Computed values

* rhombohedral BiSbSe<sub>3</sub> in #160, 2D sheet, 2-layer stack: r2SCAN+D3(BJ) (remark: doubtful) ionization potential 5.47 eV
* rhombohedral HfZr<sub>2</sub>Se<sub>6</sub> in #148, 2D sheet, 2-layer stack: PET-OMat-S+D3(BJ) (machine-learned potential) cleavage energy E<sub>cl</sub> 0.46 J m⁻²
* TiN, C incorporated on the N sublattice (C<sub>N</sub>), 1 out of 16: DFT (PBEsol) N(E) within ~0.4 eV of E<sub>F</sub> 0.390 states/eV per atom
* M'-LuTaO4 in P2/c: r2SCAN meta-GGA calculated bandgap energy 4.51 eV
* vacancy-ordered double perovskite Rb<sub>2</sub>TiCl<sub>6</sub> in #225: PET-OMat-S (machine-learned potential) volume per atom 29.9 Å³/atom [experiment: volume 27.13 Å³/atom (diffraction)]
* monoclinic ZnAl<sub>4</sub>HfN<sub>6</sub> in #8: DFT (PBEsol) lattice constant a 5.578 Å, unit-cell parameter b 9.669 Å, cell parameter along the c axis 5.035 Å, angle β between the conventional lattice vectors a and c 90.06 °
* rhombohedral ScSbSeTe<sub>2</sub> in #160: DFT-LDA (remark: doubtful) N(E) within ~0.2 eV of E<sub>F</sub> 0.019 states/eV per atom
* 3R-MoSe<sub>2</sub>, 2D sheet, 3-layer stack: PBE+D3(BJ) (remark: doubtful) ionization potential 4.85 eV
* Cd2HgZn3Te6 in P3m1, neutral Cu interstitial, 36-atom cell, from the pure elements: DFT-LDA (remark: doubtful: it includes the strain energy of another functional's geometry) formation energy E<sub>f</sub> 2.04 eV
* rhombohedral ordered ZnS<sub>0.8</sub>Se<sub>0.2</sub> (11-20) in #160, d<sub>slab</sub> = 3.9 Å: PW91 calculated bandgap energy 3.18 eV
* tetragonal Na<sub>2</sub>HF in #123: r2SCAN+D3(BJ) elastic Debye temperature θ<sub>D</sub> 521.3 K
* beta-Sn (110) in #141, d<sub>slab</sub> = 12.4 Å: RPBE electron work function 4.28 eV [experiment: Sn (I41/amd): work function 4.42 eV]